DFT-r2SCAN run on orthorhombic KZr8Ga2Si4As2 (space group Cmmm) finished: E_surf for the lowest-energy termination of the most easily formed face = 0.35 J/m^2, WF of the most easily formed facet in its most stable termination = 2.02 eV
r²SCAN+rVV10 run on hexagonal ordered AcSb0.5As0.5 (space group P63/mmc) finished: crystal density = 7.44 g/cm3, cohesive energy per atom = 4.94 eV atom⁻¹
DFT-r2SCAN run on trigonal Y2AuGaO5 (space group P31m) finished: crystal density = 6.87 g/cm3, energy relative to competing phases = 47 meV/atom, cohesive energy per atom = 5.91 eV atom⁻¹
HSE06+D3 run on orthorhombic RbKLiAlAs2 (space group Pbcm) finished: theoretical band-gap energy = 2.6 eV
r²SCAN+U ΔSCF, scaled to measurement run on wollastonite (calcium metasilicate) (space group P-1) finished: estimated energy of the first Ce³⁺ 4f–5d absorption band = 3.65 eV
DFT-r2SCAN run on rhombohedral Sc3V6C8 (space group R-3c) finished: E_f = -0.6 eV atom⁻¹
DD-RSH-CAM with spin-orbit coupling run on tetragonal ordered InAs0.25P0.75 (space group I-42m) finished: theoretical band-gap energy = 1.1 eV
r²SCAN+rVV10 run on (010)-oriented triclinic Ca2Y2HfSi3O13 surface (space group P-1) finished: χ (semilocal DFT) = 0.46 eV, ionization energy (IE) calculated with a semilocal XC functional = 5.97 eV
r²SCAN+rVV10 run on Cs2HfO3 (space group Pnma) finished: theoretical smallest direct gap = 3.37 eV
DFT-r2SCAN run on (112)-oriented orthorhombic MgCuGa2 surface (space group Cmcm) finished: specific surface energy = 0.9 J/m^2
r²SCAN+U run on (010)-oriented orthorhombic YWO4 surface (space group Cmmm) finished: H adsorption energy at an anion site = -0.43 eV
r²SCAN+rVV10 run on orthorhombic LiInOF2 (space group Pnma) finished: cell volume per atom = 12 A^3/atom
DFT-r2SCAN run on hexagonal Ag3In (space group P63/mmc) finished: shear modulus μ = 22 GPa, elastic modulus = 62 GPa; vs observed: Ag3In (alloy, P63/mmc): Young's modulus = 82.3 GPa (303 K, nanoindentation)
G₀W₀@HSE06 run on rhombohedral Ca2Zn2As2Te (space group R-3m), start: HSE06 finished: smallest direct quasiparticle gap from G0W0 on top of HSE06 = 1.66 eV, G0W0 offset of the lowest direct gap above the band gap (HSE06 starting point) = 0.00 eV
DFT-r2SCAN run on orthorhombic TaGaSi (space group Fdd2) finished: total magnetic moment per atom = 0.0 μB per atom
DFT-r2SCAN run on monoclinic NaSiBO4 (space group Cc) finished: E_f = -2.7 eV atom⁻¹
r²SCAN+rVV10 run on Ba4Te3Br (space group I4/mmm), neutral Br vacancy finished: net moment change per monovacancy (ΔM_vac) = 0.00 μ_B
derived from HSE06, and from the study of self-trapping (r²SCAN, with the carrier's self-interaction removed), with any spin-orbit correction run on Dy2O2(O2) (space group C2/m) (remark: 4f levels left out) finished: theoretical band gap (including any spin-orbit correction) minus the self-trapped hole level depth = 3.55 eV
r²SCAN+rVV10 run on rhombohedral ordered Ba0.5Ca0.5Te (space group R-3m) finished: shear modulus μ = 22 GPa, elastic modulus = 54 GPa
r²SCAN+rVV10 run on (11-21)-oriented α-quartz-type beryllium fluoride surface finished: specific surface energy = 1.0 J/m^2
DFT-r2SCAN run on YThN2 (space group R-3m) finished: total magnetic moment per atom = 0.0 μB per atom
DFT-HSE06 run on orthorhombic zinc tantalate (ZnTa2O6) (space group Pbcn) finished: theoretical band-gap energy = 5.5 eV; vs observed: band gap = 4.36 eV
RPBE run on (100)-oriented tetragonal Fe3Co surface (space group P4/mmm) finished: RPBE E_ads(N2, molecular) = -0.31 eV
DFT-r2SCAN run on (001)-oriented monoclinic Li7Ta11N16 surface (space group P2/m) finished: r2SCAN-calculated hydrogen adsorption energy ΔE_H = -0.37 eV